Calculated properties

| formula | space group | case | method | remark | result | observed |
|---|---|---|---|---|---|---|
| Ca2Pt4Al3Si | P-4m2 | Ga incorporated on the Al sublattice (5-fold site), 1/12 substitution | r2SCAN+D3(BJ)-ATM | - | density of states within about 0.4 eV of the Fermi level 0.440 states/eV per atom | - |
| Nb2Mo2CN3(110) | P2/m | thickness t = 10.2 Å | DFT (r2SCAN) | - | surface energy 2.5 J/m² | - |
| MgVO3(010) | Cmcm | thickness t = 5.1 Å | DFT (r2SCAN) | - | largest spin moment on one atom 0.763 μB | - |
| Ca2Pd3Au | R-3m | neutral Ca on the Au site, 24-atom host supercell | HSE12s | - | density of states within about 0.4 eV of the Fermi level 0.294 states/eV per atom | - |
| Pd5Ag2Bi | C2/m | neutral Pd on the Bi site, 32-atom host supercell | HISS | - | density of states within about 0.4 eV of the Fermi level 0.267 states/eV per atom | - |
| ordered PbSe0.5Te0.5 | Pm | - | DFT (LDA) | doubtful: the k-mesh, or the interpolation on it, may be too coarse | calculated widest gap near the Fermi level 0.575 eV; calculated gap between filled and empty levels 0.575 eV | PbSe0.5Te0.5 (alloy, Fm-3m): band gap = 0.3 eV (300 K, optical gap) |
| PtNiCu2 | I-4m2 | Co substituting for Cu (site 1 of 2), 25% Co | DFT (LDA) | - | spin polarisation near the Fermi level -32.86 %; net spin moment of the cell 2.655 μB; largest spin moment on one atom 1.548 μB | - |
| ordered Ga0.6Al0.4P0.6Sb0.4 | Cm | - | DFT (r2SCAN) | - | calculated band gap 0.0 eV | - |
| Ni2Se3(0001) | R-3c | thickness t = 5.2 Å | DFT (LDA) | - | calculated band gap 0.0 eV | - |
| Cd4SnSe5 | C2/m | neutral vacant Cd site (site 1 of 2), 30-atom host supercell | MS-PBEl | - | density of states within about 0.4 eV of the Fermi level 0.200 states/eV per atom | - |
| beryllium nitride | - | (10-10)-oriented slab, around 7 Å in thickness | DFT (PBEsol) | - | electron affinity 2.3 eV | - |
| ordered GaTe0.375Se0.375S0.25 | Cm | neutral vacant Ga site (site 5 of 8), 32-atom supercell, elemental reference states | MACE-MPA-0+D3(BJ) (machine-learned potential) | - | defect formation energy 1.8 eV | - |
| D019 Mg3Y | - | Mn incorporated on the Mg sublattice, 1/18 substitution | AM05 | - | density of states within about 0.4 eV of the Fermi level 0.819 states/eV per atom; spin polarisation near the Fermi level -5.53 %; net spin moment of the cell 3.608 μB; largest spin moment on one atom 3.812 μB | - |
| TiAu4(101) | I4/m | thickness t = 10.1 Å | DFT (PBEsol) | - | density of states within about 0.2 eV of the Fermi level 0.604 states/eV per atom | - |
| PbCd2ZnSe4 | Cm | - | N12 | - | calculated band gap 0.2 eV | - |
| Ga6PAs5 | P31m | S substituting for As (site 2 of 2), 1 in 15 | DFT (r2SCAN) | - | calculated widest gap near the Fermi level 0.907 eV; calculated gap between filled and empty levels 0.000 eV | - |
| Al2PSb | Pmn21 | - | PET-OMAD-S (machine-learned potential) | - | shear modulus (Hill average) 31.86 GPa; Young's modulus (Hill average) 81.96 GPa; Poisson's ratio (Hill average) 0.286; Vickers hardness (empirical estimate) 4.811 GPa; longitudinal speed of sound in a polycrystal 5.489 km/s; transverse speed of sound in a polycrystal 3.004 km/s | - |
| beta-aluminum titanate | - | Cr incorporated on the Al sublattice, Cr doping level: 12.5% | DFT (LDA) | - | net spin moment of the cell 3 μB; largest spin moment on one atom 2.869 μB | - |
| Ru2RhAl3 | P4/mmm | - | HISS+SOC | - | density of states within about 0.2 eV of the Fermi level 0.303 states/eV per atom | - |
| Ge6SiC(11-20) | R3m | thickness t = 3.8 Å | hybrid DFT (HSE06) | - | electron affinity 4.2 eV | - |
| calcium nitride(100) | C2/m | thickness t = 19.4 Å | DFT (PBEsol) | - | electron affinity 2.0 eV | - |
| Ta4AlC3 | P63/mmc | F incorporated on the C sublattice (site 2 of 2), F doping level: 16.7% | OFR2 | - | density of states within about 0.4 eV of the Fermi level 0.422 states/eV per atom | - |
| Co3Ga | Pm-3m | - | DFT (PBEsol) | - | volume 11 Å³ per atom | - |
| RuAgO4 | C2/c | Mn substituting for Ru, 1 in 4 | DFT (r2SCAN) | - | lattice constant a 7.196 Å; lattice constant b 11.78 Å; lattice constant c 5.087 Å; mean distance from the doped site to its 4 nearest neighbours 1.622 Å; change in volume per atom -1.229 % | - |
| CaGaSn | P63/mmc | neutral vacant Ca site (next to 6 Sn), 36-atom supercell, elemental reference states | DFT (r2SCAN) | - | defect formation energy 2.3 eV | - |
| Fr2HgF2Cl2(100) | I4/mmm | thickness t = 7.4 Å | DFT (PBEsol) | - | surface energy 0.2 J/m² | - |
| Sr2MgIr4Ge3 | P-4m2 | Zn incorporated on the Mg sublattice, 1/4 substitution | DFT (r2SCAN) | - | substitution energy 0.1 eV | - |
| Ta4SiSe8(001) | F-43m | thickness t = 15.5 Å | MVS | - | work function 4.0 eV | - |
| YScAgHg3 | P1 | - | PET-OMat-S (machine-learned potential) | doubtful: the cell and its end members may not have kept one structure | energy of mixing from YScAg4 and YScHg4 in the C2/m structure 6.048 meV/atom | - |
| ordered SnS1.6Se0.4 | P-3m1 | - | BEEF-vdW | - | calculated widest gap near the Fermi level 0.865 eV; calculated gap between filled and empty levels 0.865 eV | SnS1.6Se0.4 (alloy, P-3m1): band gap = 1.9 eV (300 K, piezoreflectance) |
| Sr2CdO3(10-10) | P-3m1 | thickness t = 12.3 Å | SCAN+rVV10 | - | calculated smallest direct gap 1.867 eV | - |
| cubic BaZrO3 | Pm-3m | Ce substituting for Zr, 1 in 7 | hybrid DFT (HSE06) | - | lattice constant a 4.226 Å; mean distance from the doped site to its 6 nearest neighbours 2.199 Å; change in volume per atom 2.333 % | - |